First-principles data

SCAN gives AlB3P4 in Cm (+0.8% biaxial strain in the (010) plane) a theoretical electronic band gap of 0.71 eV.
PBEsol gives orthorhombic CdZnSSe in Pmm2, no. 25 ((001) in-plane biaxial strain of +1.2%) a theoretical electronic band gap of 0.90 eV. Measurements on Cd0.5Zn0.5S0.5Se0.5 (wurtzite, P63mc) find a band gap of 2.45 eV (film, 300 K, optical transmission).
DD-r2SCANH predicts that tetragonal sodium cadmium tin telluride (Na₂CdSnTe₄) in I4̄, no. 82 has a theoretical electronic band gap of 2.41 eV.
HSE06 predicts that hexagonal Ti-Pd-Pt compound TiPdPt in P6₃/mmc, no. 194 has a theoretical electronic band gap of 0.00 eV.
r²SCAN gives orthorhombic Ni-Cu compound NiCu in Amm2, no. 38 a theoretical electronic band gap of 0.00 eV.
mBJ predicts that monoclinic yttrium selenide (Y₂Se₃) in C2/m, no. 12 ((001) in-plane biaxial strain of -1.5%) has a theoretical electronic band gap of 1.85 eV.
PBEsol gives K2SnSe3 in P-1 (-1% biaxial strain in the (001) plane) a theoretical electronic band gap of 1.60 eV.
HSE06 predicts that trigonal lithium scandium telluride (LiScTe₂) in P3̄m1, no. 164 has a theoretical electronic band gap of 1.25 eV.
revTPSS gives K3OI in Pm-3m a theoretical electronic band gap of 1.29 eV.
r²SCAN gives rhombohedral Ti₂CSb in R3̄m, no. 166 a theoretical electronic band gap of 0.00 eV.
r2SCAN+D3(BJ)-ATM gives Hg4STe3 in Pmm2 (on the lattice of Cd4STe3) a theoretical electronic band gap of 0.00 eV.
r2SCANh gives cadmium telluride (CdTe) a theoretical electronic band gap of 1.64 eV. In experiments on CdTe (F-43m), the band gap is 1.5 eV (sphalerite, at Γ).
HSE06 predicts that FeRhCoSi in F-43m (-1% uniaxial strain along [001]) has a theoretical electronic band gap of 0.00 eV.
HSEsol predicts that monoclinic Zn₄SSeTe₂ in Cm, no. 8 has a theoretical electronic band gap of 1.33 eV.
r2SCAN0 gives orthorhombic Si₂N₂O in Cmc2₁, no. 36 (applied [001]–[100] shear of +3.38%) a theoretical electronic band gap of 7.63 eV.
PBEsol predicts that monoclinic Zn-Al compound Zn₂Al in C2/m, no. 12 (with the lattice vectors of Au₂Al) has a theoretical electronic band gap of 0.00 eV.
vdW-DF-cx predicts that tetragonal Lu₂SiGeS₂ in P4̄m2, no. 115 has a theoretical electronic band gap of 0.00 eV.
PBEsol gives CuAgSb in P4/nmm a theoretical electronic band gap of 0.00 eV.
HSE03 predicts that tetragonal NbAsP in P4/nmm, no. 129 (with the lattice vectors of HfAsP) has a theoretical electronic band gap of 0.00 eV.
HSE06 gives monoclinic strontium zinc antimonide (SrZnSb) in C2/m, no. 12 a theoretical electronic band gap of 0.72 eV.
WC gives K2PtCl6-type Rb₂WCl₆ a theoretical electronic band gap of 0.00 eV.
HSE06 gives orthorhombic AgPS in Pnma, no. 62 ((001) in-plane biaxial strain of -2.4%) a theoretical electronic band gap of 0.92 eV.
LAK gives purple plague (AuAl₂) a theoretical electronic band gap of 0.00 eV. In experiments on it, the band gap is 0 eV (a metal, no gap).
HSE06 gives PdNi2Ga in P4/mmm (-1.6% biaxial strain in the (110) plane) (remark: doubtful: it relaxed to a cell whose proportions differ from the given one's by over 8%) a theoretical electronic band gap of 0.00 eV.
r2SCAN-L predicts that rhombohedral manganese rhodium fluoride (MnRhF₆) in R3̄, no. 148 (remark: not the ground state) has a theoretical electronic band gap of 0.00 eV.
HISS gives tetragonal Y-Ag compound Y₂Ag₃ in I4/mmm, no. 139 a theoretical electronic band gap of 0.00 eV.
HISS+SOC gives GaAl4As2N3 in C2 a theoretical electronic band gap of 2.10 eV.
MS2 predicts that ZnHgTi2O6 in R3 has a theoretical electronic band gap of 2.66 eV.
LC-ωPBE predicts that tetragonal potassium copper aluminum selenide (KCuAl₂Se₄) in I4̄, no. 82 has a theoretical electronic band gap of 7.02 eV.
HSE06 predicts that CaGa6 in P4/mmm (on the lattice of SrGa6) has a theoretical electronic band gap of 0.00 eV.
HSE06 predicts that hexagonal Mg-Ga compound Mg₂Ga in P6̄2m, no. 189 (with the lattice vectors of Mg₂Si) has a theoretical electronic band gap of 0.00 eV.
AM05 gives tetragonal titanium niobium antimonide (TiNbSb) in I4mm, no. 107 a theoretical electronic band gap of 0.00 eV.